At the rev-vdW-DF2 level, LiGaSe2 (No. 72) shows a volume of 22 Å³/atom. When LiGaSe2 (Pna21) is measured, the volume is 22.98 Å³/atom (diffraction). According to r²SCAN+SOC, Rh2NiAl4 (No. 166) has an electronic density of states near the Fermi level (within about 0.2 eV) of 0.279 states/eV per atom. According to HISS, BaCoF6 (No. 166) has a largest local spin magnetic moment μ_spin of 3.685 μB. At the SCAN level, PtRuGeSi (Pm) shows an electronic density of states near the Fermi level (within about 0.2 eV) of 0.102 states/eV per atom. At the PBEsol level, TiTaNiSi3 (No. 38) shows an E_form of -0.5 eV/atom. According to TM, WSn2S4Se2 (C2/m) has an electronic density of states near the Fermi level (within about 0.2 eV) of 0.534 states/eV per atom. According to PET-OMat-S (machine-learned potential), Ba2AlGeP (No. 11) has a bulk modulus B of 27 GPa. At the OFR2 level, ZrCu2Sn (No. 194) shows an electronic density of states near the Fermi level (within about 0.2 eV) of 0.226 states/eV per atom. At the MACE-MPA-0 (machine-learned potential) level, CaMg6La (P-6m2) shows an elastic constant C44 of 14.63 GPa and an isotropic Poisson ratio (VRH) of 0.406. According to sX-LDA, MgGeZnSe3 (No. 156) has a computed minimum direct band gap of 1.408 eV. At the r²SCAN+D3(BJ) level, C50H48N6Se2 (No. 2) shows a volume of 10 Å³/atom. According to HSE06, LaLuAl2O6 (P-3m1) (at 15 GPa) has a volume of 12 Å³/atom. At the r2SCAN level, Cr4Fe2AlGa (No. 59) ((010) in-plane biaxial strain of -2%) shows a computed bandgap energy of 0.0 eV. At the HSE06+D3 level, C4Cl3CoO4Ge (R3) shows a computed minimum direct band gap of 4.703 eV. At the LDA level, Cd4HgSTe4 (Cm) (remark: doubtful: the gap is so narrow that the bands may be crossed or inverted) shows a computed bandgap energy of 0.1 eV. At the PET-OMat-S (machine-learned potential) level, Mg3Cd3Se5Te (No. 156) shows an E_form of -0.9 eV/atom. At the SCAN level, Ge2SnSiO8 (No. 44) shows a computed minimum direct band gap of 2.470 eV. At the EAM (force field) level, Co3Pd2 (No. 164) shows a bulk modulus B of 186 GPa. At the OFR2 level, Na2YLaO4 (No. 10) shows a hole effective mass mh* harmonically averaged over directions of 1.354 m_e. According to PBEsol, Ce2O3 (P-3m1) has a volume of 15 Å³/atom. Measurements on Ce2O3 (P321) find a volume of 15.80 Å³/atom (diffraction). According to r2SCAN, Cr3Pt13 (No. 38) (remark: not the ground state) has an E_form of -0.2 eV/atom. According to HSE06, Pt2Pd3Si4 (P3m1) (at 5 GPa) has a computed bandgap energy of 0.0 eV. According to r2SCAN, B5Al2Sb7 (No. 119) has a volume of 21 Å³/atom. According to PBEsol, W4RuRhAl6 (P-3m1) has an E_form of -0.3 eV/atom. According to PET-OMat-S (machine-learned potential), RuSn4 (No. 152) has an E_form of -0.1 eV/atom. According to PBEsol, Hf4TeSe3 (C2) (+1.6% biaxial strain in the (010) plane, other dimensions held) has a strain-induced change in total energy of 9.484 meV/atom and a mean biaxial stress (tension positive) of 4.794 GPa. At the r²SCAN+D3(BJ) level, C12H6Se6 (No. 15) (P = 4 GPa) shows a lowest optical-branch frequency at the BZ center (negative for an imaginary mode) of 52.34 1/cm. According to PBEsol, Sr4AuAg3 (No. 25) (in the unit cell of Sr4AuZn3) has an electronic density of states near the Fermi level (within about 0.2 eV) of 0.581 states/eV per atom, a modulus of rigidity (Hill average) of 16.50 GPa, a Young's modulus (Voigt–Reuss–Hill average) of 42.97 GPa, an isotropic Poisson ratio (VRH) of 0.302, a longitudinal wave velocity of the polycrystalline aggregate of 3.087 km/s and a shear sound speed (polycrystalline) of 1.643 km/s. According to LC-ωPBE, BiAsO4 (I41/amd) (on the lattice of BiTaO4) has a computed bandgap energy of 9.6 eV. According to r2SCAN, FeMnPtPd2Ni3 (No. 6) (P = 1.5 GPa) has an electronic density of states near the Fermi level (within about 0.2 eV) of 0.727 states/eV per atom, a spin polarization near EF of -58.89 % and a largest local spin magnetic moment μ_spin of 3.764 μB. At the SevenNet-l3i5 (machine-learned potential) level, TaRu2P2 (P-3m1) (remark: without LO-TO splitting) shows a maximum zone-center phonon frequency (no LO-TO splitting) of 448 1/cm. At the PBEsol level, BaAg2MnS4 (No. 23) (applied [001]–[100] shear of +0.75%) shows a magnetic moment per atom of 0.4 μB/atom.